First-principles data

Within r2SCAN, tetragonal InPS$_4$ (I$\bar{4}$) ([001] axis strained by +3%, remaining dimensions unchanged) is found to have a calculated smallest direct gap of 2.945 eV. As measured, unstrained InPS4 (I-4) has a band gap of 3.44 eV.
Within PBE, orthorhombic Si$_2$GeSn (Pmm2) ((001) biaxial strain, ε = +1%) is found to have a volume of 25.2 Å³ per atom.
trigonal HfMoN$_2$ (P$\bar{3}$m1) (+2% biaxial strain in (11$\bar{2}$0), no Poisson relaxation) was studied in PBE (remark: doubtful), where its mean Fermi velocity equals 3.263 10⁵ m/s.
Within SevenNet-l3i5 (machine-learned potential), Sr2SnTiO6 (P4/mmm) (started as P4mm) is found to have a formation energy of -2.66 eV per atom.
Within optB88-vdW, monoclinic WMo$_3$Te$_8$ (Pm) (P = 2 GPa) is found to have a density of states within about 0.4 eV of the Fermi level of 0.350 states/eV per atom.
Mn3Ge (Pm-3m) was studied in PW91, where its density of states within about 0.2 eV of the Fermi level equals 1.085 states/eV per atom, its mean Fermi velocity equals 1.933 10⁵ m/s and its spin polarisation near the Fermi level equals 59.31 %.
Within PBE, GaAl2PAs2 (P3m1) (remark: doubtful) is found to have a static dielectric constant of 12.4.
trigonal CdZnTe$_2$ (P3m1) was studied in SevenNet-l3i5 (machine-learned potential), where its volume equals 33.0 Å³ per atom.